Calculated properties

Crystal & Symmetry & System & Method & Average volume per atom [A^3/atom] & lab value \\
\hline
B2 RhFe & - & - & WC & 13.2 & volume = 13.41 Å³/atom (diffraction) \\
hexagonal GeO2 & - & - & PET-OMat-S (machine-learned potential) & 14.4 & volume = 13.53 Å³/atom (diffraction) \\
AlSb & F-43m & -1.6% uniaxial strain along [110] & r2SCAN & 29.2 & unstrained AlSb (F-43m): volume = 28.86 Å³/atom (diffraction) \\
TiHfSr3O7 & I4mm & under uniaxial strain of +1.5% in the [001] direction & PBEsol & 13.8 & - \\
PtKS6I & P312 & +0.75% isotropic strain within the (10-10) plane & MACE-MPA-0 (machine-learned potential) & 30.3 & - \\
AlGa2InO6 & R3 & - & SevenNet-0 (machine-learned potential) & 10.4 & - \\
Ge3SSe2 & P-3m1 & - & PET-MAD-S 1.6 (machine-learned potential) & 21.6 & - \\
CO2 & P42/mnm & at 4.5 GPa & PBEsol+U & 8.1 & CO2 (Pa-3) at ambient pressure: volume = 14.82 Å³/atom (150 K, diffraction) \\